First-principles data

aluminum nitride (AlN), -0.8% uniaxial deformation along [0001] | MEAM (force field) | ΔE vs. the undeformed cell 0.502 meV per atom | uniaxial stress σ (positive in tension) -1.889 GPa
α-NaS, 2 GPa | PBE (remark: without LO-TO splitting) | highest Γ-point phonon frequency 471 cm⁻¹; vs observed: NaS (P63/mmc) at ambient pressure: highest zone-centre phonon 450 cm⁻¹ (powder, Raman)
δ-MoN (P6₃mc), +3% uniaxial deformation along [0001] | MACE-MPA-0 (machine-learned potential) (remark: doubtful) | ΔE vs. the undeformed cell 18.57 meV per atom | uniaxial stress σ (positive in tension) 20.27 GPa
CrB-type ThIr | PET-OMat-S (machine-learned potential) | bulk modulus B0 129 GPa
tetragonal As1 B2 N1 (P4̄m2), -1.5% uniaxial deformation along [001] | GFN1-xTB (tight binding) | ΔE vs. the undeformed cell 2.286 meV per atom | uniaxial stress σ (positive in tension) -5.071 GPa
monoclinic yttrium scandium aluminum oxide (YScAl₂O₆) (P2₁/c) | PET-OMAD-S+D3(BJ) (machine-learned potential) | average volume per atom 11.1 Å^3/atom
Hf3VO8 (C2/m) | PBEsol | average volume per atom 11.7 Å^3/atom
cubic Al4 P3 Sb1 (P4̄3m), +2% uniaxial deformation along [001] | HSE06@PBE | calculated Eg^dir 1.184 eV
cubic Al-Co compound AlCo (Pm3̄m), using the TiCo cell parameters | PBEsol | bulk modulus B0 112 GPa; vs observed: unstrained AlCo (Pm-3m): bulk modulus 162 GPa
hexagonal nickel germanide (Ni₂Ge) (P6₃/mmc), using the Pt₂Ge cell parameters | PBEsol | magnetic moment per atom 0.00 Bohr magnetons per atom
HfGeSi4N8 (R3m), -3% biaxial strain in the (10-10) plane, other dimensions held | PET-OMAD-S (machine-learned potential) | ΔE vs. the undeformed cell 36.66 meV per atom | mean in-plane normal stress in the tension-positive convention -22.35 GPa
TiWC (P3m1) | TPSS (remark: doubtful: it includes the strain energy of another functional's geometry) | formation energy per atom -0.53 eV/atom
orthorhombic iron cobalt boride (FeCoB₂) (Pmc2₁) | PET-OMat-S (machine-learned potential) | average volume per atom 7.8 Å^3/atom
rhombohedral tin silicide (SnSi₉) (R3m) | MACE-MPA-0 (machine-learned potential) | average volume per atom 21.8 Å^3/atom
triclinic lithium gallium molybdenum oxide (LiGaMo₂O₈) (P1̄), ε_biax = -1.2% in the (010) plane | PBEsol (remark: doubtful: two programs disagree under PBEsol) | hole effective mass mh* harmonically averaged over directions 5.266 mₑ
ZrGeO4 (Cmmm) | WC | hole effective mass mh* harmonically averaged over directions 1.725 mₑ
tetragonal Br2 Ca4 N1 Sb1 (I4̄m2) | PET-OMAD-S (machine-learned potential) | wavenumber of the lowest-lying optical phonon at the Brillouin zone centre (negative if imaginary) -198.1 cm⁻¹
hexagonal sodium sulfide (Na₂S) (P6₃/mmc) | SevenNet-0 (machine-learned potential) | second-order elastic constant C11 52.64 GPa | second-order elastic constant C12 62.70 GPa | second-order elastic constant C13 17.73 GPa | second-order elastic constant C33 32.32 GPa | second-order elastic constant C44 16.63 GPa
orthorhombic bismuth titanium iron oxide (Bi₂TiFeO₆) (Amm2), ε_biax = -3% in the (001) plane | MACE-MPA-0 (machine-learned potential) | average volume per atom 15.5 Å^3/atom
monoclinic iridium nickel silicide (IrNi₇Si₈) (Cm), 6 GPa | PW91 | density of states within about 0.4 eV of the Fermi energy 0.275 states/eV per atom
CsKSnF6 (P3m1) | SevenNet-l3i5 (machine-learned potential) | average volume per atom 19.9 Å^3/atom
Hf2P3I3 (Pm) | r2SCAN+D3(BJ) | density of states within about 0.2 eV of the Fermi energy 0.168 states/eV per atom
orthorhombic Al1 As1 Ga1 N1 (Pmc2₁) | PBEsol | density of states within about 0.4 eV of the Fermi energy 0.075 states/eV per atom | ΔE vs. Pm order -9.061 meV per atom
monoclinic N2 O1 Si1 Ti1 (P2₁), ε_biax = +4.5% in the (001) plane | HSE06 | calculated band gap 3.52 eV
tetragonal zirconium tin titanium oxide (Zr₂SnTiO₈) (I4̄2m) | MACE-MPA-0 (machine-learned potential) (remark: doubtful: the cell is unstable against strain in DFT) | second-order elastic constant C11 372.1 GPa | second-order elastic constant C12 134.9 GPa | second-order elastic constant C13 107.3 GPa | second-order elastic constant C33 240.2 GPa | second-order elastic constant C44 5.18 GPa
trigonal C2 Ge1 Pb3 (P3m1) | PET-OMat-S (machine-learned potential) | average volume per atom 23.5 Å^3/atom
HCl (Cmc21) | PET-MAD-S 1.6+D3(BJ) (machine-learned potential) | average volume per atom 18.3 Å^3/atom; vs observed: volume 19.77 Å³/atom (diffraction)
rhombohedral yttrium lutetium oxide (YLuO₃) (R3̄c) | vdW-DF2 | electron effective mass m* 0.51 mₑ
B2 TiRu | revPBE | density of states within about 0.2 eV of the Fermi energy 0.266 states/eV per atom | average Fermi velocity 6.427 10⁵ m/s
orthorhombic Pt-Pd-Sn compound PtPdSn₈ (C222), +1% uniaxial deformation along [100] | PBEsol | maximum first-shell bond length around tin 2.803 Å | mean transverse strain ε_trans -0.319 %
beta-NiAl, using the RuAl cell parameters | LDA | bulk modulus B0 100 GPa; vs observed: unstrained NiAl (Pm-3m): bulk modulus 166 GPa
monoclinic Au-Cu-Sn compound Au₃CuSn₄ (P2/m), -3% uniaxial deformation along [001] | r2SCAN | a 5.485 Å | b-axis lattice constant 4.400 Å | length of lattice vector c 7.218 Å | mass density 10.77 g/cc | average nearest-neighbor distance ⟨dNN⟩ 2.746 Å | shortest Au nearest-neighbour distance 2.742 Å